Simulation summary

- Y4O3S3 in P2/m: PBEsol E$_{f}$ -2.68 eV per atom
- TaMoCSn in Pmm2, No. 25: LDA (remark: doubtful: it includes the strain energy of another functional's geometry) E$_{f}$ 0.86 eV per atom
- YInAl2N4 in Pmmm: AM05 (remark: doubtful: it includes the strain energy of another functional's geometry) E$_{f}$ -0.82 eV per atom
- TaWSi$_{2}$ in R$\bar{3}$m, No. 166: PBE E$_{f}$ 0.27 eV per atom
- Co$_{2}$NiCu in I4/mmm, No. 139: PBE (remark: doubtful: it includes the strain energy of another functional's geometry) E$_{f}$ 0.13 eV per atom
- NbTi$_{3}$O$_{8}$ in Cmmm, No. 65: PBEsol E$_{f}$ -3.03 eV per atom
- MoIrCoNi in Pmmm: PBE E$_{f}$ -0.07 eV per atom
- β-NaS in P63/mmc: PBEsol E$_{f}$ -0.84 eV per atom [observed: formation enthalpy -1.03 eV/atom (powder, 298.15 K, experimental value quoted from the National Bureau of Standards tables)]
- antiperovskite Ca$_{3}$PbO: PBE+D3 E$_{f}$ -1.65 eV per atom
- Re2Pt2SnSb in R3m: PET-OMat-S (machine-learned potential) E$_{f}$ 0.60 eV per atom
- SnTi$_{2}$S$_{6}$ in P$\bar{3}$m1, No. 164: PBE+D3(BJ) E$_{f}$ -1.10 eV per atom
- SmScIr4 in F-43m: PET-OMat-S (machine-learned potential) E$_{f}$ -0.73 eV per atom
- AsNbS$_{4}$ in Cm, No. 8: PBEsol (remark: doubtful: it includes the strain energy of another functional's geometry) E$_{f}$ -0.51 eV per atom
- Fe2GaO4 in Imma: PBE+U E$_{f}$ -1.84 eV per atom
- MgSc$_{2}$PbO$_{6}$ in Imm2, No. 44: PBE (remark: doubtful: it includes the strain energy of another functional's geometry) E$_{f}$ -2.41 eV per atom
- Ga$_{3}$ScO$_{6}$ in R$\bar{3}$, No. 148, R$\bar{3}$ ordering, 50% unlike pairs: r²SCAN+D3(BJ) E$_{f}$ -2.53 eV per atom
- HfTiSe$_{4}$ in P$\bar{4}$m2, No. 115: PBE E$_{f}$ -0.87 eV per atom
- AgS$_{3}$ in Im$\bar{3}$m, No. 229: SCAN (remark: doubtful: it includes the strain energy of another functional's geometry) E$_{f}$ 0.25 eV per atom
- Be$_{2}$ZnBr$_{6}$ in C222, No. 21: PBEsol E$_{f}$ -0.98 eV per atom
- ZrTaSi in Pnma, No. 62: PW91 (remark: doubtful: it includes the strain energy of another functional's geometry) E$_{f}$ -0.71 eV per atom
- Fe$_{2}$Co$_{3}$Ni$_{3}$ in P$\bar{4}$m2, No. 115: vdW-DF-cx E$_{f}$ -0.04 eV per atom
- HgZnSeTe in P3m1: r2SCAN E$_{f}$ -0.43 eV per atom
- Ga$_{3}$PAs$_{2}$ in Cm, No. 8, atomic ordering with Cm symmetry: PBEsol E$_{f}$ -0.34 eV per atom
- K$_{3}$B$_{2}$Ta$_{2}$NbO$_{12}$ in Amm2, No. 38: PBEsol E$_{f}$ -2.69 eV per atom
- ThSi2 in I41/amd: LDA E$_{f}$ -0.66 eV per atom [observed: formation enthalpy -167 kJ/mol (give or take 0.021, by direct synthesis calorimetry)]
- CoPd$_{3}$Ni$_{2}$Si$_{3}$ in I$\bar{4}$m2, No. 119: PBEsol E$_{f}$ -0.17 eV per atom
- titanium orthosilicate in Cmmm, No. 65: LDA E$_{f}$ -3.24 eV per atom
- CuNiRh$_{4}$S$_{8}$ in F$\bar{4}$3m, No. 216: PBE E$_{f}$ -0.46 eV per atom
- NbMoS$_{4}$, 2D sheet: rSCAN E$_{f}$ -1.10 eV per atom
- RhCuAl$_{4}$ in P4/mmm, No. 123: r2SCAN E$_{f}$ -0.39 eV per atom
- Sc$_{3}$SbSeTe$_{5}$ in Cm, No. 8: PBE E$_{f}$ -1.00 eV per atom
- ErNbC$_{2}$ in R$\bar{3}$m, No. 166: PBEsol E$_{f}$ -0.47 eV per atom